| crystal | space group | system | method | remark | result | experimental value |
|---|---|---|---|---|---|---|
| CrVON | Pmm2 | - | r²SCAN | - | maximum local moment m_max 2.46 μ_B; magnetic polarization J 0.00 T; energy advantage of parallel spin alignment over the best alternative arrangement -308 meV per magnetic atom | - |
| CdO4Sb2 | P21/m, No. 11 | - | r2SCAN+rVV10 | - | density ρ 6.26 g/cm3; cohesive energy 4.04 eV atom⁻¹ | - |
| Al4Ho3Sc2 | P63/mcm, No. 193 | - | r2SCAN, for the best-conducting or the mean polarisation | above a zero of ε1 at 2.37 eV that is too damped to count | ħω_p of the lowest plasmon (most conductive polarisation or polarisation average) 14.08 eV | - |
| As2CuLaZn | P3m1, No. 156 | - | r²SCAN | - | G 21 GPa; Young's modulus E 57 GPa | - |
| CdTe2 | Pa-3, No. 205 | temperature: 600, bands: hse06, carriers: holes, doping: 19 | AMSET without the carriers' screening of phonons (r2SCAN's bands fitted to HSE06's, with spin-orbit coupling) | - | AMSET thermopower at 600 K for 10¹⁹ cm⁻³ hole doping 399 uV/K; maximum p-type power factor at 600 K from AMSET 24.9 μW/(cm K²); doping-optimised p-type AMSET power factor along the most favourable axis at 600 K 24.9 μW/(cm K²); ratio of the maximum p-type power factor along the best axis to the worst-axis power factor at the same carrier concentration (AMSET, 600 K) 1.0; dimensionless figure of merit at 600 K, optimized over hole concentration, for an assumed phonon thermal conductivity 0.86 | - |
| wurtzite AlN | P63mc, No. 186 | - | evGW0 | - | calculated energy gap 6.6 eV | band gap = 6.2 eV (2H, direct) |
| N4Sr | Pnma, No. 62 | - | r²SCAN | - | maximum local moment m_max 0.18 μ_B; magnetic polarization J 0.00 T; energy advantage of parallel spin alignment over the best alternative arrangement -45 meV per magnetic atom | - |
| B3Ir4 | Fmm2, No. 42 | - | r²SCAN | - | G 138 GPa; Young's modulus E 363 GPa | - |
| ordered Ga1.5Al0.5O3 | R-3, No. 148 | - | HSE | - | calculated min. direct gap 5.12 eV | Ga1.5Al0.5O3 (alloy, monoclinic beta, C2/m): band gap = 5.15 eV (film, XPS energy loss onset) |
| As3KSi2 | C2/c, No. 15 | - | r²SCAN | - | E_f -0.4 eV atom⁻¹ | - |
| MgMnO6Ti2 | R3, No. 146 | - | Boltzmann equation in r2SCAN+U | - | wave-like tunneling fraction of the lattice thermal conductivity at room temperature from the Boltzmann transport equation with r2SCAN+U 5.97 %; mean relative phonon linewidth at room temperature (BTE, r2SCAN+U) 2.17 % | - |
| Lu2PSe | I41/amd, No. 141 | start: r²SCAN | G₀W₀@r2SCAN | - | excited-electron lifetime at 2 eV from one-shot GW 8.5 fs; G₀W₀ IMFP for 2 eV electrons 5.5 nm; G0W0 hole lifetime at 2 eV 14.7 fs; G0W0 hole inelastic mean free path at 2 eV 6.4 nm; G₀W₀ IMFP for 5 eV electrons 0.9 nm | - |
| CaDyN2NbO4Ti | Pc, No. 7 | - | r²SCAN | - | volume 12 Å^3/atom | - |
| GeSiS4 | P-4m2 | bands: hse06, direction: fastest, kelvin: 300, field: 100, length: 50 | ensemble Monte Carlo (on r2SCAN's valleys corrected by HSE06) | - | electron v_avg from x = 0 to 50 nm under an applied field of 100 kV/cm 1.14 10⁷ cm/s; Monte Carlo electron mobility along the field 180 cm² V⁻¹ s⁻¹ | - |
| CoGe2 | Cmce, No. 64 | - | r²SCAN | - | G 77 GPa; Young's modulus E 197 GPa | - |
| NaAlF4 | Cmcm | - | r²SCAN | - | ε∞ 1.83; frequency of the lowest-lying optic mode at the zone centre 20 cm-1; maximum zone-center phonon frequency with LO-TO splitting 754 cm-1; summed width of the hyperbolic frequency windows 275 cm-1; lowest IR-active phonon frequency 20 cm-1 | - |
| GeSSe | Pmm2, No. 25 | - | r2SCAN+rVV10 | - | G 14 GPa; Young's modulus E 36 GPa | - |
| ullmannite-type IrSbSe(210) | - | - | r²SCAN | - | surface energy γ 1.4 J m-2 | - |
| Cu5Ga2NiS8 | Imm2, No. 44 | - | r2SCAN, for the best-conducting or the mean polarisation | above a zero of ε1 at 2.03 eV that is too damped to count | ħω_p of the lowest plasmon (most conductive polarisation or polarisation average) 18.98 eV | - |
| AgAl3Sb2Te2 | P-4m2, No. 115 | carriers: holes | a model fitted to full electron-phonon transport (PBEsol, on bands fitted to HSE06's, with spin-orbit coupling) | - | maximum p-type power factor (direction-averaged, from a model fitted to full matrix elements) 14 μW/(cm K²) | - |
| BiTeY | P4/nmm, No. 129 | pair: Bi Te | a learned potential | - | minimum ΔE_swap for one atom pair (MLIP energies and geometries, no DFT relaxation) 1.15 eV; MLIP energy of the most stable alternative ordering relative to the crystal (smallest cells, or any cell if clearly below the crystal, relaxed with the MLIP but not DFT) 196 meV per atom | - |
| PdPt3In4 | R3 | - | r2SCAN+rVV10 | - | G 39 GPa; Young's modulus E 109 GPa | - |
| P6Pt4Sr | C2/c, No. 15 | - | r²SCAN | - | volume 17 Å^3/atom | - |
| AlBa3Sb3 | Cmce, No. 64 | - | r2SCAN+rVV10 | - | E_f -1.1 eV atom⁻¹ | - |
| F6GeMg | R-3, No. 148 | - | r²SCAN | - | density ρ 3.68 g/cm3; ΔE vs. competing phases -120 meV per atom; cohesive energy 4.50 eV atom⁻¹ | - |
| Ba2RuC18H18Cl6 | P-1 | - | the Bethe-Salpeter equation (on r2SCAN's bands) | - | Eb^BSE (lowest singlet exciton) 2.340 eV; singlet–triplet exchange splitting of the lowest exciton 493.7 meV; energy spacing from the lowest singlet exciton (S1) to the first nondark one 1734 meV | - |
| L12 CuNi3 | - | - | r²SCAN | - | maximum local moment m_max 0.62 μ_B; magnetic polarization J 0.47 T; magnitude of the spin polarisation of the Fermi-level density of states 62 %; energy advantage of parallel spin alignment over the best alternative arrangement 52 meV per magnetic atom | - |
| BIr | P63mc, No. 186 | - | r²SCAN | - | E_f 0.1 eV atom⁻¹ | - |
| (NO)(PF6) | P-1 | - | r2SCAN+rVV10 | - | density ρ 2.85 g/cm3; ΔE vs. competing phases -46 meV per atom; cohesive energy 3.98 eV atom⁻¹ | - |
| CdZnSbAs | P212121 | - | r²SCAN | - | magnetic moment per atom 0.0 μB/atom | - |
| 2H-MoSe2 | P63/mmc, No. 194 | - | HSE | - | calculated min. direct gap 1.87 eV; calculated fundamental gap including spin–orbit effects 1.46 eV | smallest direct gap = 1.6 eV (2H), band gap = 1.1 eV (2H, indirect, bulk) |
| Ga2MnSn | P21/c, No. 14 | - | r²SCAN | - | E_f 0.0 eV atom⁻¹ | - |